Computed values

tetragonal ordered W0.75Mo0.25Ge0.25Si1.75 (I4mm), biaxial ε∥ = -1.5%, (110) plane
functional: SevenNet-0 (machine-learned potential)
volume per atom: 13.7 Å3/atom

monoclinic ordered Hg0.25Mg0.75S0.75Te0.25 (Cm)
functional: SevenNet-l3i5 (machine-learned potential)
volume per atom: 26.5 Å3/atom

VAl (P4/mmm)
functional: MACE-MPA-0 (machine-learned potential)
volume per atom: 14.3 Å3/atom

chalcopyrite cadmium silicon arsenide (I-42d)
functional: SevenNet-l3i5+D3(BJ) (machine-learned potential)
volume per atom: 23.8 Å3/atom

MgZnSi2O6 (R3)
functional: BLYP
volume per atom: 9.5 Å3/atom

trigonal WSTe (P3m1)
functional: PBE+rVV10L
volume per atom: 21.8 Å3/atom

monoclinic PtNi3GeSi3 (Pm), pressure: 9 GPa
functional: PET-OMat-S (machine-learned potential)
volume per atom: 12.7 Å3/atom

orthorhombic bismuth selenide
functional: GFN1-xTB (tight binding)
remark: doubtful: it relaxed to a cell whose proportions differ from the given one's by over 8%
volume per atom: 25.2 Å3/atom
experimental value: volume 28.11 Å³/atom (diffraction)

SnGeHf2O8 (Cmm2), at 4 GPa
functional: PET-OMat-S (machine-learned potential)
volume per atom: 11.7 Å3/atom

Sr2Hg4CdTl (R-3m)
functional: PET-OMAD-S (machine-learned potential)
volume per atom: 25.7 Å3/atom

MgZn3S4 (Pmm2), +1% biaxial strain in the (001) plane
functional: LDA
volume per atom: 19.9 Å3/atom

rhombohedral ordered AlP0.5Sb0.5 (R3m), pressure: 8 GPa
functional: GGA-PBE
volume per atom: 22.7 Å3/atom

TiPdGe (P-62m)
functional: GGA-PBEsol
volume per atom: 15.2 Å3/atom
experimental value: volume 15.52 Å³/atom (293 K, diffraction)

monoclinic LiNbSe3 (C2/c)
functional: r²SCAN
volume per atom: 22.2 Å3/atom

tetragonal ordered W0.5Mo0.5Ge0.25Si1.75 (P4mm), biaxial ε∥ = -2.4%, (001) plane
functional: GGA-PBE
volume per atom: 13.3 Å3/atom

hexagonal AuCuIn (P63/mmc)
functional: GGA-PBEsol
volume per atom: 16.5 Å3/atom